HISS+SOC predicts that the InKTe₂(100) surface [No. 140] (17.1 Å film) has an ionization potential of 5.91 eV. PET-OMat-S+D3(BJ) (machine-learned potential) predicts that Zn3CdHg6S4Te6 [Pm] has a maximum phonon frequency at Γ (simulation cell) of 312.6 cm-1. hybrid DFT (HSE06) predicts that the (010) surface of SrBiO2Cl [P21/m] (6.3 Å film) has a computed lowest direct bandgap of 4.409 eV. In experiments on bulk SrBiO2Cl (Cmcm), the band gap is 3.5 eV (powder). GFN1-xTB (tight binding) gives InGa7P5As3 [Cm] a bulk modulus B of 66 GPa. rigid-ion Morse (force field) predicts that the (100) surface of TiGeO4 [I-4m2] (5.6 Å film) has a specific surface energy of 1.57 J/m². MACE-MPA-0 (machine-learned potential) predicts that AlPt₂Co₃ [No. 123] has a ΔEf of -0.20 eV/atom. optPBE-vdW gives Sn₂Pb₃SeTe₄ [No. 139] (remark: doubtful: it includes the strain energy of another functional's geometry) a ΔEf of -0.40 eV/atom. DFT (r2SCAN) predicts that Na2Li2MgZnTe4 [Cm] has a polycrystalline shear wave velocity of 1.902 km s⁻¹ and an elastic-constant Debye temperature TD of 209.4 K. DFT-PBEsol predicts that Ni₄GdAs₂ [No. 136] has a V/N of 13.7 Å3/atom. hybrid DFT (HSE06) predicts that antimony-site tin in Pt₇MgSb₂P₂ [No. 12] (1 in 8) has a D(E) averaged from about 0.4 eV below to about 0.4 eV above EF of 0.329 states/eV per atom. rVV10 predicts that sulfur-site nitrogen (next to 3 Ta) in Sn₃Ta₂S₂Se₈ [No. 156] (1 in 6) has a D(E) averaged from about 0.4 eV below to about 0.4 eV above EF of 0.352 states/eV per atom. DFT (r2SCAN) gives the In₂TeS₄(100) surface [No. 87] (3.6 Å film) a work function Φ of 6.44 eV. DFT-PBEsol predicts that the (11-20) surface of Sr2AuN [R3m] (5.7 Å film) has a specific surface energy of 0.76 J/m². DFT (r2SCAN) predicts that NaAgGaAlO4 [I-4] (remark: doubtful: the cell and its end members may not have kept one structure) has an excess enthalpy over a mechanical mixture of I4̄ Ag₂GaAlO₄ and I4̄ Na₂GaAlO₄ of 3.175 meV atom⁻¹. DFT (r2SCAN) predicts that neutral antisite copper on the hafnium sublattice in Al₂CuHf [No. 123] (32-atom cell) has an average nearest-neighbor outward relaxation at the defect site of -0.068 Å and a greatest distance moved by any host atom of 0.071 Å. DFT-PBEsol gives SnZr₂ [No. 140] a computed band gap Eg of 0.00 eV. DFT-PBEsol gives the GaCu₂BaS₄(100) surface [No. 121] (6.3 Å film) a specific surface energy of 0.32 J/m². DFT (r2SCAN) predicts that the (110) surface of Sc2ZrCo3 [P4/mmm] (8.8 Å film) has a specific surface energy of 1.96 J/m². hybrid DFT (HSE06) gives the NiPt₂Si₄(101̄1) surface [No. 166] (9.7 Å film) a D(E) averaged from about 0.2 eV below to about 0.2 eV above EF of 0.307 states/eV per atom. r2SCAN+D3(BJ)-ATM gives Si substituting for Bi (next to 3 Bi) in Bi3Te2S [P-3m1] (1 in 18) (remark: doubtful: it includes the strain energy of another functional's geometry) an energy of substitution of 1.23 eV. hybrid DFT (HSE06) predicts that CdNa₄As₂ [No. 166] has a computed largest eigenvalue gap in the neighborhood of the Fermi level of 1.050 eV and a computed energy separation between the highest filled and lowest empty states of 1.050 eV. DFT (r2SCAN) predicts that neutral antisite palladium on the zirconium sublattice (13-fold site) in AgPdZr₄ [No. 123] (24-atom cell, from the pure elements) has a formation energy E_f of 0.61 eV. DFT-PBEsol predicts that the Cu₂BaTe₂(010) surface [No. 62] (8.8 Å film) has a conduction band minimum below the vacuum level of 2.83 eV. PET-OMat-S (machine-learned potential) gives neutral antisite strontium on the tantalum sublattice in IrTaSr [No. 129] (24-atom cell, from the pure elements) a formation energy E_f of 1.99 eV.